## Pb3S2Se [P-3m1], +1.5% uniaxial deformation along [0001], cell otherwise fixed
DFT-PBE results
remark: without LO-TO splitting
top zone-centre optical mode: 216 1/cm

## RePd9 [P-6m2]
DFT-PBEsol results
density of states N(E) averaged over approximately EF ± 0.2 eV: 1.751 states/eV per atom

## BiScO3 [Pnma]
DFT-r2SCAN results
atomic volume: 13.1 Å3/atom
measured: BiScO3 (C2): volume = 13.73 Å³/atom (diffraction)

## delafossite CuRhO2, +3% equibiaxial strain in (0001)
DFT-PBEsol results
lowest zone-centre optic mode frequency (negative when imaginary): 137.0 1/cm